Crystal; Space group; System; Method; Remark; Result; observed
monoclinic Cu3PSSe3; Cm; -; HSE06; -; "computed lowest direct band-gap energy E_dir 1.504 eV; hole effective mass (harmonic mean over directions) 0.365 m₀"; -
wurtzite SZn; P6_3mc; -; HSE06; -; computed lowest direct band-gap energy E_dir 3.305 eV; band gap = 3.91 eV (2H, 2 K, gap at Gamma)
orthorhombic ordered ZnSe0.75Te0.25; Pmm2; +3.6% shear strain between [100] and [001]; TASK; -; computed lowest direct band-gap energy E_dir 2.222 eV; -
monoclinic HfO2; -; +3% uniaxial strain along [001], other dimensions held; mBJ; -; computed lowest direct band-gap energy E_dir 5.834 eV; unstrained HfO2 (monoclinic, P21/c): smallest direct gap = 5.61 eV (powder, 300 K, diffuse reflectance)
CsCl-type HK; Pm-3m; +2.4% biaxial strain in the (001) plane; HSE06; -; "computed lowest direct band-gap energy E_dir 4.736 eV; energy relative to the unstrained structure 3.131 meV atom⁻¹; average in-plane normal stress (+ tensile, − compressive) 1.144 GPa"; -
HP-Bi2O3; -; +1.6% biaxial strain in the (10-10) plane, other dimensions held; r²SCANh+SOC; -; "computed lowest direct band-gap energy E_dir 2.730 eV; energy relative to the unstrained structure 2.377 meV atom⁻¹; average in-plane normal stress (+ tensile, − compressive) 1.364 GPa"; unstrained Bi2O3 (β, tetragonal, P-421c): band gap = 2.58 eV
Li4Be4AsP3; Imm2; -; HSE12; -; "computed lowest direct band-gap energy E_dir 2.367 eV; hole effective mass (harmonic mean over directions) 0.396 m₀; Voigt–Reuss–Hill shear modulus 43.99 GPa; Hill-averaged Young's modulus 105.3 GPa; Poisson's ratio (Hill) 0.197; speed of sound (longitudinal, polycrystalline) 7.211 km s⁻¹"; -
tetragonal Al2Se4Zn; I-42m; -1% biaxial strain in the (110) plane; mBJ; -; computed lowest direct band-gap energy E_dir 3.004 eV; unstrained Al2Se4Zn (I-4): band gap = 3.52 eV (13 K, optical energy gap)
beta-BaO8P2Zr; -; -; HISS; -; computed lowest direct band-gap energy E_dir 6.794 eV; -
wurtzite MgSe; P6_3mc; -1% biaxial strain in the (0001) plane; GW (G₀W₀@r²SCAN); -; computed lowest direct band-gap energy E_dir 4.570 eV; unstrained MgSe (zincblende, F-43m): band gap = 4.0 eV
tetragonal Pb4SSe2Te; P4/mmm; -1% biaxial strain in the (001) plane; HSE06; -; computed lowest direct band-gap energy E_dir 0.468 eV; -
rhombohedral AuS2Sc; R3m; -; PBEsol; -; computed lowest direct band-gap energy E_dir 1.260 eV; -
w-BN; P63mc; -; HSE06; -; computed lowest direct band-gap energy E_dir 9.963 eV; BN (hexagonal layered, P63/mmc): smallest direct gap = 6.36 eV (film, 300 K, photocurrent excitation spectroscopy)
tetragonal ordered Sn0.1Ge0.3Si0.6; I-4m2; -; HSE06; -; computed lowest direct band-gap energy E_dir 0.827 eV; -
isokite (CaFMgO4P); -; +3.38% shear strain between [100] and [010]; r2SCAN; -; computed lowest direct band-gap energy E_dir 6.614 eV; -
Ca2CN2Cl2; C2/m; -; TPSSh; -; computed lowest direct band-gap energy E_dir 5.784 eV; -
chalcopyrite AgGaS2; I-42d; -4.5% biaxial strain in the (001) plane, other dimensions held; GLLB-SC; -; computed lowest direct band-gap energy E_dir 2.634 eV; unstrained AgGaS2 (I-42d): band gap = 2.62 eV (298 K)
orthorhombic Cl6NS2Sb; Immm; at 0.5 GPa; HSE06+D3; -; computed lowest direct band-gap energy E_dir 2.922 eV; -
InGa4AlNP5; Cm; -; HSE06; -; computed lowest direct band-gap energy E_dir 0.931 eV; -
tetragonal BeHg4Se5; I-4; -; HSE06; -; computed lowest direct band-gap energy E_dir 0.593 eV; -
CaMgS2; P4/mmm; +2.4% biaxial strain in the (001) plane; LDA; -; computed lowest direct band-gap energy E_dir 2.107 eV; -
cubic AsRuTa; F-43m; on the lattice of VRuAs; MS-B86bl; -; computed lowest direct band-gap energy E_dir 1.695 eV; -
trigonal C4HfSiTi2; P3m1; -; LDA+SOC; -; computed lowest direct band-gap energy E_dir 0.909 eV; -
monoclinic Cl8Hg2PdRb2; C2/m; +1.5% shear strain between [010] and [001]; HSE06; -; computed lowest direct band-gap energy E_dir 3.392 eV; -
tetragonal MgN4Si2Zn; I-4; -; WC; -; computed lowest direct band-gap energy E_dir 3.516 eV; -
Al4PAs2Sb; R3m; at 3 GPa; HSE12s; -; computed lowest direct band-gap energy E_dir 1.447 eV; -
chalcopyrite AgGaTe2; -; -2.25% uniaxial strain along [110], other dimensions held; PBEsol; -; computed lowest direct band-gap energy E_dir 0.369 eV; unstrained AgGaTe2 (chalcopyrite, I-42d): band gap = 1.32 eV (300 K)
tetragonal HNaO4Se; I-4; -; PBEsol; -; computed lowest direct band-gap energy E_dir 3.358 eV; -
rhombohedral Br6NiSr; R-3m; on the lattice of RaNiBr6; HSE06; doubtful; computed lowest direct band-gap energy E_dir 0.690 eV; -
MgSO4; I-4; -; HSE06; -; computed lowest direct band-gap energy E_dir 7.436 eV; -
trigonal As2Ca2Sr; P-3m1; -2.4% biaxial strain in the (0001) plane; PBEsol+D3(BJ); -; computed lowest direct band-gap energy E_dir 1.709 eV; -
In3Ga2AlP6; P-4m2; on the lattice of In3Ga2AlAs6; HSE06; -; computed lowest direct band-gap energy E_dir 1.329 eV; -